Compound & Symmetry & Case & Functional & Remark & Result & expt. \\
\hline
Sc$_{3}$In$_{2}$AlN$_{6}$ (100) & C2/m & slab thickness = 14.3 Å & GGA-PBEsol & - & electron affinity (EA) 3.62 eV & - \\
V$_{2}$NbN$_{3}$ & P$\bar{6}$m2 & - & LAK & - & density of states within about 0.4 eV of the Fermi energy 0.142 states/eV per atom & - \\
HfWCN & P3m1 & Zr substituting for Hf, 1 in 9 & r²SCAN & - & lattice parameter a 2.989 Å; lattice parameter c 5.789 Å; avg. dopant–NN distance (6 neighbors) 2.336 Å; lattice volume change on a per-atom basis 0.228 % & - \\
B2 ZrRu & Pm-3m & (110) surface, 18.3 Å film & GGA-PBEsol & - & mean nearest-neighbour (NN) spacing 2.753 Å; slab thickness d between the centres of the outermost atoms 16.09 Å; min. internuclear distance 2.628 Å & - \\
Zr$_{2}$GeSiO$_{8}$ & I$\bar{4}$ & neutral Zr vacancy (site 2 of 2), 24-atom supercell, elemental reference states & SevenNet-0 (machine-learned potential) & - & energy of formation 15.99 eV & - \\
CdZnNF (11$\bar{2}$0) & P3m1 & slab thickness = 6.8 Å & GGA-PBE & doubtful: it includes the strain energy of another functional's geometry & surface energy 0.53 J m⁻² & - \\
Co3Ni3Sn4Te2S2 & Cm & - & DFT-LDA & - & density of states within about 0.4 eV of the Fermi energy 0.681 states/eV per atom & - \\
VPtSi & F$\bar{4}$3m & - & SCAN & - & calculated energy gap 0.00 eV & - \\
KSbS2 & C2/c & (001) surface, 5.9 Å film & r²SCAN & - & calculated minimum direct band gap 1.744 eV & bulk KSbS2 (C2/c): band gap 1.67 eV (polycrystal, 300 K, database entry flagged as not calculated) \\
La4Ti3O12 & R-3 & - & GGA-PBE & - & lattice parameter a 5.597 Å; lattice parameter c 26.38 Å & a = 5.551, c = 26.178 Å (12R) \\
thenardite (sodium sulfate) & Fddd & N at the O position, substitution level 1/16 & DFT-LDA & doubtful: it includes the strain energy of another functional's geometry & substitutional energy 4.84 eV & - \\
ZnCo2S4 & Fd-3m & - & GGA-PBE & - & cell volume per atom 16.0 Å³ per atom & - \\
HfSn$_{3}$S$_{8}$ & P$\bar{3}$m1 & two-dimensional structure, 3-layer slab & r²SCAN+rVV10 & - & electron affinity (EA) 5.84 eV & - \\
Sn$_{2}$GeZnO$_{4}$ & Pm & - & rVV10 & - & mass per unit volume 5.207 g/cm^3; mean nearest-neighbour (NN) spacing 2.063 Å; lattice parameter a 4.769 Å; b-axis length 4.035 Å; lattice parameter c 7.283 Å; angle β between the conventional lattice vectors a and c 91.04 deg & - \\
HfSnO$_{4}$ & C2/m & - & r²SCAN & - & lattice parameter a 11.15 Å; b-axis length 3.993 Å; lattice parameter c 7.958 Å; mass per unit volume 7.260 g/cm^3; mean nearest-neighbour (NN) spacing 2.048 Å; angle β between the conventional lattice vectors a and c 111.2 deg & - \\
rutile hafnium oxide (001) & - & slab thickness = 19.4 Å & GGA-PBE & - & calculated minimum direct band gap 3.667 eV & bulk HfO2 (monoclinic, P21/c): smallest direct gap 5.61 eV (powder, 300 K, diffuse reflectance) \\
BaSrRhO$_{4}$ & I4mm & - & r²SCAN+rVV10 & - & net magnetization 0.15 Bohr magnetons per atom & - \\
iron diarsenide & - & (100) slab, with a thickness of about 10 Å & DFT-LDA & - & electron work function 4.72 eV & - \\
ordered GaSe$_{0.875}$S$_{0.125}$ & Cm & two-dimensional structure, 2-layer slab & PBE+D3(BJ) & doubtful & VBM depth below vacuum 5.58 eV & - \\
sulvanite-type copper tantalum selenide & P$\bar{4}$3m & neutral Cu vacancy, calculated in a cell of 32 atoms & GGA-PBEsol & - & calculated width of the largest electronic gap close to E$_{F}$ 1.516 eV; calculated E$_{gap}$ (HOMO-LUMO) 0.000 eV & undoped Cu3TaSe4 (P-43m): band gap 2.35 eV \\
CuPt-ordered InSb$_{0.5}$As$_{0.5}$ (11$\bar{2}$0) & - & slab thickness = 4.4 Å & GGA-PBEsol & - & electron affinity (EA) 3.71 eV & - \\
ZnO & F-43m & (110) surface, 6.4 Å film & HSE06@PBE & - & calculated minimum direct band gap 3.010 eV & bulk ZnO (zinc blende, F-43m): band gap 3.27 eV \\
PdTeSe & P2$_{1}$3 & - & PET-OMAD-S (machine-learned potential) & - & cell volume per atom 21.5 Å³ per atom & - \\
NaTaN$_{2}$ (11$\bar{2}$0) & R$\bar{3}$m & slab thickness = 6.2 Å & HSE06@PBE & - & calculated minimum direct band gap 2.673 eV & - \\
ordered Cs$_{0.75}$Rb$_{0.25}$H & Pm$\bar{3}$m & - & PBE+D3 & - & incompressibility 9 GPa & - \\
Ga$_{2}$AlAs$_{3}$ & Cm & neutral antisite Al on the Ga sublattice, calculated in a cell of 30 atoms & r²SCAN & - & mean radial displacement of the defect's first coordination shell (positive outward) -0.002 Å; largest displacement of a host atom 0.003 Å & - \\
Hf$_{2}$IrAgSn$_{2}$ & R3m & Nb at the Hf position (4-fold site), substitution level 1/8 & DFT-LDA & doubtful & total spin magnetic moment of the cell 0.317 μB; highest spin magnetic moment among all atomic sites 0.150 μB & - \\
bismuth oxyselenide (101) & I4/mmm & slab thickness = 7.4 Å & DFT-LDA & - & VBM depth below vacuum 5.05 eV & Bi2O2Se (I4/mmm): ionisation energy 5.1 eV (n-type, valence band level) \\
ordered Sc$_{0.75}$Al$_{0.25}$N (11$\bar{2}$0) & R$\bar{3}$m & slab thickness = 4.7 Å & GGA-PBE & - & surface energy 2.85 J m⁻² & - \\
Mg3CdZn2O6 & P3m1 & - & DFT-LDA & - & elastic stiffness coefficient c$_{13}$ 104.9 GPa; elastic stiffness coefficient c$_{33}$ 201.1 GPa; elastic stiffness coefficient c$_{44}$ 34.54 GPa; ν$_{H}$ 0.370 & - \\
MgSO4 & Cmcm & Cu substituting for Mg, 25% Cu & revPBE & - & calculated width of the largest electronic gap close to E$_{F}$ 4.264 eV; calculated E$_{gap}$ (HOMO-LUMO) 0.106 eV & - \\
vacancy-ordered double perovskite cesium hexabromostannate (111) & - & slab thickness = 12.5 Å & HSE06@PBE & - & electron affinity (EA) 4.38 eV & - \\